Calculated properties

* tetragonal LiOSr (space group P4/nmm, #129), wavelength: 633, thickness: 10: DFT-PBEsol a* -7, b* value 1, CIELAB chroma 7, flat-surface solar absorptance 60 %, luminous transmittance in daylight (10 nm film) 63 %, width of the energy window where the principal components of Re ε differ in sign 0.54 eV
* CsPr2LuI2O12 (space group R-3): r2SCAN0 enthalpy of formation -1.9 eV per atom
* V3MoN4 (space group P-6m2): DFT-r2SCAN crystal density 7.12 g cm⁻³, energy relative to competing phases 6 meV per atom, cohesive energy 6.00 eV per atom, electronic density of states at the Fermi level N(EF) 0.29 per eV per atom
* hexagonal Mg3Mo3N10W2 (space group P63/mmc, #194), (10-12) surface plane: DFT-r2SCAN surface formation energy 3.0 J/m^2
* tetragonal cupric oxide (space group I41/acd, #142): r2SCAN+U shear modulus 63 GPa, elastic modulus 168 GPa; vs measured: CuO (C2/c): shear modulus 47 GPa (polycrystal, measured elastic data extrapolated to full density), Young's modulus 125 GPa (polycrystal, measured elastic data extrapolated to full density)
* orthorhombic DyScSe3 (space group Pnma, #62): DFT-HSE06 (remark: 4f levels left out) calculated minimum direct band gap 2.35 eV
* monoclinic K2MnO7V2 (space group C2/c, #15), (10-1) surface plane: r2SCAN+rVV10 E_vac − E_VBM 4.2 eV
* triclinic CF8O10V8 (space group P-1, #2): r2SCAN+U bulk modulus K 104 GPa
* orthorhombic BaNb2O4 (space group Pmmn, #59): r2SCAN+rVV10 enthalpy of formation -2.9 eV per atom
* trigonal As6F4H6Si19 (space group P3, #143): DFT-r2SCAN enthalpy of formation -0.5 eV per atom
* tetragonal Al2OsPt (space group P4/mmm, #123), spin-orbit: if heavy: the bands' velocities (r2SCAN, with PBEsol's spin-orbit correction) Drude plasma frequency calculated with r2SCAN 4.70 eV
* rhombohedral C2Mo2V (space group R-3m, #166): isotropic Eliashberg theory in r2SCAN Tc (isotropic Migdal–Eliashberg) 6.5 K
* cubic Ge3O8Zn2 (space group P4332, #212): DFT-r2SCAN enthalpy of formation -1.8 eV per atom
* monoclinic bismuth iron chromium oxide (space group P21, #4): r2SCAN+U magnetization M 0.0 μB/atom
* orthorhombic CoNiPt (space group Imm2, #44): DFT-r2SCAN shear modulus 93 GPa, elastic modulus 246 GPa
* triclinic O6Sc10Se9 (space group P-1, #2), (233) surface plane: r2SCAN+rVV10 surface formation energy 0.7 J/m^2
* trigonal S6ScTa2 (space group P-31m, #162), (0001) surface plane: r2SCAN+rVV10 surface formation energy 0.2 J/m^2
* orthorhombic BaBiKO7U (space group Ama2, #40): perturbation theory (r2SCAN) AMSET input high-frequency relative permittivity 4.9
* hexagonal MoReSi2 (space group P-6m2, #187): DFT-r2SCAN magnetization M 0.0 μB/atom
* tetragonal H8Sn2Ti5 (space group I4/mmm, #139): DFT-r2SCAN enthalpy of formation -0.4 eV per atom
* tetragonal Cd2GaLiMg4 (space group I4/mcm, #140), (112) surface plane: DFT-r2SCAN work function 3.5 eV
* rhombohedral C3Hf3Mg4N13Zr9 (space group R3m, #160): DFT-r2SCAN crystal density 7.35 g cm⁻³, energy relative to competing phases -1 meV per atom, cohesive energy 6.73 eV per atom, electronic density of states at the Fermi level N(EF) 0.13 per eV per atom
* HgCd3Se4 (space group P63mc): r2SCAN+rVV10 crystal density 6.20 g cm⁻³, energy relative to competing phases 11 meV per atom, cohesive energy 2.54 eV per atom
* hexagonal GeOTm (space group P63mc, #186): DFT-r2SCAN V/N 17 Å3/atom